Simulation summary

formula & symmetry & case & theory & remark & average volume per atom [Å3/atom] & experiment \\
\hline
Nb$_5$Co$_2$ & I4/mmm & - & MACE-MPA-0 (machine-learned potential) & - & 16 & - \\
YSO & P1 & Cm order with 64% unlike pairs & SevenNet-0 (machine-learned potential) & - & 19 & - \\
CsRbK$_2$Ca$_4$Sb$_4$ & I4mm & - & r2SCAN & - & 41 & - \\
Ti$_4$FeAl$_2$O & P$\bar{3}$m1 & - & PBEsol & - & 14 & - \\
Ca2ZnSn2 & C2/m & - & r2SCAN+SOC & - & 26 & - \\
L12 Ni$_3$Sn & - & -2.4% uniaxial strain along [001] & MS-B86bl & - & 12 & unstrained Ni3Sn (Pm-3m): volume = 13.03 Å³/atom (diffraction) \\
Y$_2$Ni$_3$TlGe$_4$ & P$\bar{4}$m2 & - & r2SCAN & - & 17 & - \\
Ru$_2$P$_2$SeS & P2$_1$ & - & PET-OMAD-S (machine-learned potential) & - & 15 & - \\
ScAl$_2$GaN$_4$ & Cmmm & - & r2SCAN & - & 9 & - \\
Pd$_4$NiAgIn$_6$ & I4/mmm & - & SevenNet-0 (machine-learned potential) & - & 18 & - \\
InAl$_3$As$_2$P$_2$ & P3m1 & - & PBEsol & - & 23 & - \\
Cu2CdGeSe4 & C2 & - & r2SCAN & - & 23 & - \\
Cr$_4$SbP$_7$ & P1 & at 10 GPa & MACE-MPA-0 (machine-learned potential) & - & 13 & - \\
Ag$_7$Sn & Fmmm & - & PET-OMAD-S (machine-learned potential) & - & 17 & - \\
La$_2$BiAlO$_6$ & I4/m & - & SCAN+rVV10 & - & 13 & - \\
V$_2$RuPt & Cmmm & - & PBEsol & - & 14 & - \\
TmZnSn & P63/mmc & - & MACE-MPA-0 (machine-learned potential) & - & 22 & - \\
AgCu$_2$PTe$_4$ & Aem2 & - & r2SCAN & - & 27 & - \\
CSi$_5$ & C222 & +3% biaxial strain in the (010) plane & Tersoff (force field) & - & 16 & - \\
LaRuMnSi$_2$ & I$\bar{4}$m2 & - & PBEsol & - & 17 & - \\
Y$_4$AuZn & P4/mmm & - & PBEsol & - & 25 & - \\
Zr6Co4Si3Ge3 & Amm2 & - & PBEsol & - & 16 & - \\
L12 PtCu$_3$ & - & -1.5% uniaxial strain along [110] & MEAM (force field) & - & 13 & - \\
C$_{20}$H$_{13}$Br$_2$P & P$\bar{1}$ & - & r2SCAN+D3(BJ) & doubtful: the cell isn't fully relaxed & 11 & volume = 11.92 Å³/atom (170 K, diffraction) \\
Sc$_2$Ge$_2$Te$_7$ & C2/m & - & PET-OMAD-S (machine-learned potential) & - & 34 & - \\
titanite-type CaGe2O5 & C2/c & - & PBEsol & - & 11 & CaGe2O5 (P1): volume = 11.28 Å³/atom (diffraction) \\
Ba$_2$HfTaO$_6$ & P4/mmm & +2% biaxial strain in the (110) plane & MACE-MPA-0 (machine-learned potential) & - & 15 & - \\
GeTa$_2$C$_2$Sn & I$\bar{4}$m2 & - & PBEsol & - & 17 & - \\
TlAlPo$_2$ & I4/mcm & +1.5% biaxial strain in the (001) plane & LDA & - & 31 & - \\
MnIn$_{12}$ & Im$\bar{3}$ & - & SevenNet-l3i5 (machine-learned potential) & - & 26 & - \\
Sr$_2$RhCdN & P4/mmm & -1% uniaxial strain along [001] & LDA & - & 21 & - \\
Ta$_3$V$_3$N$_{10}$ & Amm2 & +1% biaxial strain in the (001) plane & PET-OMAD-S (machine-learned potential) & - & 12 & - \\